Simulation summary

## Ag3Au3Sn2 (space group P-6m2), Bi substituting for Sn (site 2 of 2), 1 in 6
LDA results
density of states within about 0.4 eV of the Fermi level: 0.278 states/eV per atom

## chalcopyrite CuGaSe2, neutral Cu antisite on the Se site (Cu_Se), 32 atoms per supercell
PBE results
remark: doubtful: the moment doesn't fit the electron count, so bands are partly filled on this k-mesh
net spin moment of the cell: 0.666 μB
largest spin moment on one atom: 0.077 μB

## ordered Sc0.5In0.5N (space group No. 10), N-site S (S_N) (site 3 of 4), 1 of 12 replaced
r²SCAN results
lattice constant a: 5.712 Å
lattice constant b: 3.301 Å
lattice constant c: 8.083 Å
mean distance from the doped site to its 6 nearest neighbours: 2.500 Å
change in volume per atom: 5.082 %

## lautite (CuAsS) (space group Pnma)
PET-OMAD-S (machine-learned potential) results
formation energy: -0.19 eV per atom
expt.: formation enthalpy -64.11 kJ/mol (298 K, EMF with Cu+ solid electrolyte)

## AgIn (space group Pm), Cd substituting for Ag (next to 6 Ag and 6 In), 20% Cd
r²SCAN results
density of states within about 0.4 eV of the Fermi level: 0.342 states/eV per atom

## ordered Ga0.5Al0.5N (space group No. 21), neutral Ga antisite on the Al site (Ga_Al), -1.5% equibiaxial strain in (110) ∥ cubic {100}, supercell size: 32 atoms, pure elemental reservoirs
PBE+D3 results
remark: doubtful: it includes the strain energy of another functional's geometry
formation energy: 1.98 eV

## Mo2S2SeTe (space group No. 156), neutral Mo vacancy (V_Mo) (next to 6 S), 24 atoms per supercell
PBEsol0 results
remark: doubtful: the moment doesn't fit the electron count, so bands are partly filled on this k-mesh
computed gap between filled and empty levels: 0.000 eV
net spin moment of the cell: 1.5 μB
largest spin moment on one atom: 0.184 μB

## ordered Mg0.75Zn0.25Se (space group No. 215)
PW91 results
mean electron effective mass: 0.17 electron masses

## WAs2 (110) surface (space group No. 12), 12.4 Å slab
PET-MAD-S 1.6 (machine-learned potential) results
surface energy: 1.19 J/m²

## NaMoSO (space group R3m), (11-20) surface, 4.6 Å film
AM05 results
remark: doubtful: it includes the strain energy of another functional's geometry
surface energy: 0.46 J/m²

## Hf3Ge3N8 (space group No. 146), neutral N vacancy (V_N) (next to 1 Ge and 2 Hf), 28 atoms per supercell
PBEsol results
mean outward shift of the defect site's first shell of neighbours: -0.162 Å
largest shift of a host atom: 0.266 Å

## ZrWTe8 (space group P422)
MACE-MPA-0 (machine-learned potential) results
formation energy: -0.34 eV per atom

## SnGeSb4Te6Se2, free-standing 2D crystal
PBEsol results
energy of mixing from SnGeSb4Te8 and SnGeSb4Se8 as such sheets: 11.33 meV/atom

## tetragonal ZrO2 (100) surface, 7.2 Å slab
HSEsol results
computed band gap: 5.05 eV
expt.: bulk ZrO2 (tetragonal, P42/nmc): band gap 5.8 eV

## TiNbGeSi3 (space group No. 21)
PBEsol results
density of states within about 0.4 eV of the Fermi level: 0.291 states/eV per atom

## AuP2I (space group No. 51)
PBE results
density: 6.173 g/cm³
mean distance to the nearest neighbour: 2.484 Å
lattice constant a: 12.89 Å
lattice constant b: 3.677 Å
lattice constant c: 4.378 Å
mean distance from P to its 3 nearest neighbours: 2.343 Å